Simulation summary

| Compound | Symmetry | Case | measured | Functional | Result |
|---|---|---|---|---|---|
| FeOCl-type TiNI | - | - | a = 3.515, b = 3.941 Å (quoted experiment, on the paper's own axes) | PBE+D3(BJ) | length of lattice vector a 3.501 Å; b 3.945 Å; c 8.875 Å; ρ_calc 5.115 g cm⁻³; mean NN distance 2.271 Å; mean interlayer spacing ⟨d⟩ 8.875 Å |
| Na2SeO | P4/mmm | neutral missing oxygen atom (v_O), 32-atom cell, chemical potentials of the pure elements | - | PBE | E_f -0.2 eV |